crystal & space group & system & method & remark & highest-frequency Γ mode without LO–TO splitting [cm⁻¹] & measured \\
\hline
SrLa2AlN & P4/mmm & - & MACE-MPA-0 (machine-learned potential) & without LO-TO splitting & 265 & - \\
Li$_{5}$LuF$_{8}$ & No. 119 & - & PBEsol & without LO-TO splitting & 548 & - \\
inverse perovskite SnSr$_{3}$O & - & +1.6% [001] uniaxial strain & PBEsol & without LO-TO splitting & 252 & - \\
SnAlPd & No. 216 & - & LDA & without LO-TO splitting & 216 & - \\
SrBaK$_{2}$I$_{6}$ & No. 146 & (0001) plane strained biaxially by -1% & PBEsol & without LO-TO splitting & 122 & - \\
W$_{2}$TiCN$_{2}$ & No. 8 & - & PBEsol & without LO-TO splitting & 719 & - \\
InZnSr$_{4}$ & No. 123 & +2.4% [001] uniaxial strain & SevenNet-0 (machine-learned potential) & without LO-TO splitting & 101 & - \\
Fe$_{2}$MnSi & No. 225 & +1.5% axial strain along [001] at fixed cross-section & PBEsol & without LO-TO splitting & 340 & - \\
wurtzite ZnS & No. 186 & -0.8% [11$\bar{2}$0] uniaxial strain & PBEsol & without LO-TO splitting & 338 & unstrained ZnS (F-43m): highest zone-centre phonon 277.5 cm⁻¹ (16 K, Raman scattering) \\
InCu$_{2}$TlCl$_{6}$ & No. 148 & P = 1 GPa & vdW-DF-cx & doubtful: it relaxed to a cell whose proportions differ from the given one's by over 8%; without LO-TO splitting & 283 & - \\
beta-AuSe & - & +1.5% [001] uniaxial strain & r²SCAN+D3(BJ) & without LO-TO splitting & 229 & - \\
Cu$_{3}$Zn$_{2}$Ge & No. 166 & - & PBEsol & without LO-TO splitting & 367 & - \\